Calculated properties

## tetragonal Be1 Cu1 Ge1 N4 P1 in No. 82
r2SCAN results
calculated E<sub>g</sub>: 1.90 eV

## trigonal Al1 Ho1 O6 Te1 in No. 149
HSE06 results
remark: 4f levels left out
calculated E<sub>g</sub>: 5.49 eV

## orthorhombic Ge1 Se1 Te1 in No. 24
r²SCAN+rVV10 results
calculated E<sub>g</sub>: 0.86 eV

## orthorhombic La1 O6 Ta1 Zr1 in No. 33
r2SCAN results
calculated E<sub>g</sub>: 4.44 eV

## monoclinic La4 Mg3 O18 W3 in No. 12
HSE06 results
calculated E<sub>g</sub>: 4.30 eV

## hexagonal C2 Cu1 Zr4 in No. 194
r2SCAN results
calculated E<sub>g</sub>: 0.00 eV

## triclinic As9 Ga8 In2 P1 in No. 1
HSE06 results
calculated E<sub>g</sub>: 1.33 eV

## trigonal N3 Na1 Zr2 in No. 164
r2SCAN results
calculated E<sub>g</sub>: 2.21 eV

## rhombohedral Ac1 Sn3 in No. 166
r2SCAN results
calculated E<sub>g</sub>: 0.00 eV

## NaAlSnP2 in P3m1
HSE06 results
calculated E<sub>g</sub>: 1.60 eV

## monoclinic Ga1 O32 Ti15 in No. 8
r²SCAN+U results
calculated E<sub>g</sub>: 0.44 eV

## monoclinic Cd1 Ga4 In2 Mg4 O24 P4 in No. 12
HSE06 results
calculated E<sub>g</sub>: 4.40 eV

## CdZnSeS in R3m
HSE06 results
calculated E<sub>g</sub>: 1.63 eV
expt.: Cd0.5Zn0.5S0.5Se0.5 (wurtzite, P63mc): band gap = 2.45 eV (film, 300 K, optical transmission)

## monoclinic Mo1 Nb2 O10 Ti1 in No. 11
rev-vdW-DF2 results
calculated E<sub>g</sub>: 1.85 eV

## tetragonal Ca1 O12 Sn3 Ti4 in No. 99
HSE06 results
calculated E<sub>g</sub>: 2.23 eV

## monoclinic Cr2 F12 Mg3 in No. 14
r2SCAN results
calculated E<sub>g</sub>: 3.22 eV

## triclinic O11 V2 W2 in No. 2
DD-r²SCANH with spin-orbit coupling results
calculated E<sub>g</sub>: 3.58 eV

## YAuS2 in R-3m
HSE06 results
calculated E<sub>g</sub>: 2.76 eV

## rhombohedral Ca1 Mg2 Mo1 O6 in No. 146
HSE06 results
calculated E<sub>g</sub>: 3.89 eV

## orthorhombic Cu11 Ga4 Zn1 in No. 35
r2SCAN results
calculated E<sub>g</sub>: 0.00 eV

## monoclinic Ca1 Hf1 Se6 Y2 in No. 12
G0W0 with spin-orbit coupling results
calculated E<sub>g</sub>: 2.71 eV

## hexagonal C6 Ge4 Hf12 Pb1 Tl1 in No. 174
r2SCAN results
calculated E<sub>g</sub>: 0.00 eV

## tetragonal Ge15 Sb32 Te1 Zn16 in No. 81
HSEsol results
calculated E<sub>g</sub>: 0.00 eV

## CsSc3Te5 in C2/m
G0W0 with spin-orbit coupling results
calculated E<sub>g</sub>: 1.10 eV